First-principles data

| crystal | space group | case | theory | remark | result | experiment |
|---|---|---|---|---|---|---|
| K2NiF4-type MnO4Sr2 | - | - | PBE+U | - | largest on-site spin moment 2.555 Bohr magnetons | ordered moment = 2.42 μB (K2NiF4 type, for Mn, along c, neutron diffraction) |
| GeSi3 | P3m1 | - | DFT-LDA | - | second-order elastic constant C33 213.7 GPa; second-order elastic constant C44 49.95 GPa; Poisson's ratio from the Hill-averaged bulk and shear moduli 0.218; HV (empirical estimate) 9.588 GPa; polycrystalline longitudinal elastic wave velocity vl 7.362 km s⁻¹; aggregate shear-wave velocity VS 4.421 km s⁻¹ | - |
| A-La2O3 | - | - | DFT (PBEsol) | - | calculated band gap 3.77 eV | band gap = 5.5 eV |
| CrN | I4/mmm, No. 139 | - | DFT (r2SCAN) | - | total magnetic moment per atom 0.00 μB per atom | - |
| Al2W | Fm-3m, No. 225 | - | DFT (r2SCAN) | - | D(E) averaged from about 0.2 eV below to about 0.2 eV above EF 1.014 states/eV per atom; mean magnitude of the group velocity on the Fermi surface 4.187 10⁵ m/s | - |
| body-centered tetragonal OZn | - | - | PBE+D3(BJ) | doubtful | static dielectric constant κ 9.9 | OZn (P63mc): static permittivity = 8.75 |
| CaSrHf2O6 | P4/mmm | - | DFT (PBEsol) | - | E_form -3.41 eV atom⁻¹ | - |
| BePPr3Se4 | P-43m, No. 215 | under 1 GPa | r²SCAN+D4 | - | density of states at the Fermi level 2.540 states/eV per atom; spin polarization P close to the Fermi level 99.45 %; largest on-site spin moment 1.916 Bohr magnetons | - |
| Re3Se5Te3W | P3m1, No. 156 | - | optB88-vdW | - | calculated band gap 0.00 eV | - |
| Na3VAs2Cl2 | Fmm2 | at 1 GPa | AM05 | - | hole effective mass (harmonic mean over directions) 0.392 m_0 | - |
| ordered Zr0.5Ti0.5O2 | C2/m, No. 12 | - | DFT (PBE) | - | calculated Eg (direct) 3.400 eV | Zr0.5Ti0.5O2 (alloy, Pbcn): band gap = 3.65 eV (diffuse reflectance at room temperature) |
| I2NbO | C2, No. 5 | uniaxial [001] strain of -3% | MACE-MPA-0+D3(BJ) (machine-learned potential) | - | softest optical mode frequency at q = 0 (negative if unstable) 44.21 cm^-1 | - |